Calculated properties

| compound | symmetry | case | measured | functional | remark | result |
|---|---|---|---|---|---|---|
| MgCu₂SiSSe₃ | Cm | (001) plane strained biaxially by +1.6%, remaining dimensions unchanged | - | hybrid DFT (HSE06) | - | avg. NN distance rNN 2.303 Å; minimum first-shell distance around Cu 2.334 Å; first-shell Cu bond distance (max.) 2.480 Å |
| YGaCl₆ | Fm3̄m | - | - | hybrid DFT (HSE06) | - | bulk modulus B 44 GPa |
| Al₃NP₂ | P3m1 | - | - | PET-OMat-S (machine-learned potential) | - | bulk modulus B 95 GPa |
| cubic silver tantalate | - | - | - | DFT (LDA) | - | elastic stiffness constant C44 57.67 GPa; polycrystalline Poisson's ratio ν (Hill average) 0.325; isotropic aggregate VP 6.261 km/s; transverse wave speed cT in a polycrystalline solid 3.188 km/s; Debye temperature derived from elastic moduli 465.6 K |
| thortveitite-type Sc2Ge2O7 | C2/m | at 12 GPa | - | rigid-ion Morse (force field) | - | V/N 11.8 A^3/atom |
| TaRh5 | Cmmm | +1% biaxial strain in the (010) plane | - | DFT (r2SCAN) | - | DOS within ~0.2 eV of EF 0.746 states/eV per atom; ΔE vs. the undeformed cell 3.759 meV atom⁻¹; average in-plane normal stress (+ tensile, − compressive) 4.127 GPa |
| Al₅InNP₃As₂ | Pm | - | - | hybrid DFT (HSE06) | - | calculated band-gap energy 0.63 eV |
| Ir₄Mn | C2/m | - | - | PBEsol+DMFT | - | calculated band-gap energy 0.00 eV |
| Mn₃Cr₅Fe₃Si₅ | R3m | -1.5% (0001) biaxial strain | - | r²SCAN+rVV10 | doubtful | degree of spin polarisation around EF 27.88 %; largest on-site spin moment 3.200 μB |
| LiBGeS4 | C2 | - | - | SCAN | doubtful: it includes the strain energy of another functional's geometry | ΔEf -0.58 eV/atom |
| cubic double perovskite Sr₂WCdO₆ | Fm3̄m | - | - | DFT-PBEsol | - | CBM effective mass 2.11 mₑ |
| CaVF₅ | Immm | - | - | DFT (r2SCAN) | not the ground state | ΔEf -3.64 eV/atom |
| Zr₃NiGe₂Si₂ | Pmm2 | under 5 GPa | - | DFT-PBEsol | - | calculated band-gap energy 0.00 eV |
| ZnGaSnSb₃ | Imm2 | - | - | PET-OMAD-S (machine-learned potential) | - | bulk modulus B 45 GPa |
| Co₂Ga₂Ge | P3̄m1 | - | - | DFT (LDA) | - | DOS within ~0.2 eV of EF 0.660 states/eV per atom |
| Sc₃Ag₃Te₂Se₄ | C2/m | - | - | hybrid DFT (HSE06) | - | V/N 23.5 A^3/atom |
| MnRhCoGe | F4̄3m | - | - | DFT-PBEsol | - | DOS within ~0.2 eV of EF 0.278 states/eV per atom; ⟨vF⟩ 5.868 10⁵ m/s; degree of spin polarisation around EF 86.64 %; Voigt–Reuss–Hill shear modulus 79.90 GPa; Young's modulus (Voigt–Reuss–Hill average) 213.7 GPa; elastic stiffness constant C11 285.2 GPa |
| pyrochlore Lu₂Pt₂O₇ | - | -3.6% (111) biaxial strain | - | DFT (r2SCAN) | - | cell parameter a 9.974 Å; volumetric mass density 11.44 g/cm3; avg. NN distance rNN 2.032 Å; minimum first-shell distance around O 1.982 Å; first-shell O bond distance (max.) 2.212 Å; εzz (z normal to the (111) plane) 3.056 % |
| Pb5S2I6 | C2/m | - | - | rev-vdW-DF2 | - | ΔEf -0.84 eV/atom |
| C2H9N11O8 | C2/c | at 2 GPa | - | r²SCAN+D3(BJ) | - | calculated band-gap energy 3.14 eV |
| AgCu₂Sb₄ | R3̄m | - | - | PET-OMat-S (machine-learned potential) | without LO-TO splitting | ω_max(Γ) 147 cm-1 |
| strontium oxide (SrO) | P6₃/mmc | - | SrO (rock salt, Fm-3m): bulk modulus 89.26 GPa (single crystal, 298 K, isothermal, ultrasonic pulse) | AM05 | doubtful | bulk modulus B 72 GPa |
| NbCo₃NiAg | Cc | - | - | PBEsol+DMFT | - | largest long-lived d-shell local moment in the paramagnetic state 0.436 μB; largest instantaneous d-shell moment m_inst 1.760 μB; QP mass enhancement 1.679 |
| LaCoGe | I41md | - | LaCoGe (P4/nmm): volume 20.60 Å³/atom (diffraction) | DFT-PBEsol | - | V/N 20.2 A^3/atom |
| ordered Cd₀.₆Hg₀.₄S | Imm2 | - | - | PET-OMAD-S (machine-learned potential) | - | V/N 25.0 A^3/atom |
| Pb₂MoO₄ | I4/mmm | - | - | DFT-PBEsol | - | DOS within ~0.2 eV of EF 0.407 states/eV per atom |
| Cd₃Zn₃SeTe₅ | P3m1 | - | - | PBE0@PBE | - | calculated smallest direct gap 1.670 eV |
| sodium hexafluorohafnate (Na₂HfF₆) | Immm | - | - | SevenNet-l3i5 (machine-learned potential) | - | min. optical phonon freq. at Γ (imag. as negative) 41.44 cm-1 |
| CsCaBiBr₆ | P3̄1c | - | - | hybrid DFT (HSE06) | - | V/N 44.0 A^3/atom |
| FeMoB2 | Amm2 | - | - | mBEEF | - | DOS within ~0.2 eV of EF 0.417 states/eV per atom; ⟨vF⟩ 4.084 10⁵ m/s; degree of spin polarisation around EF -12.53 %; largest on-site spin moment 2.120 μB |
| AgInSe2 | R-3m | - | AgInSe2 (I-42d): formation enthalpy -241.8 kJ/mol | WC | doubtful: it includes the strain energy of another functional's geometry | ΔEf -0.34 eV/atom |
| Re₂WS₄Te₂ | P3m1 | - | - | r²SCAN-L | - | DOS within ~0.2 eV of EF 0.422 states/eV per atom |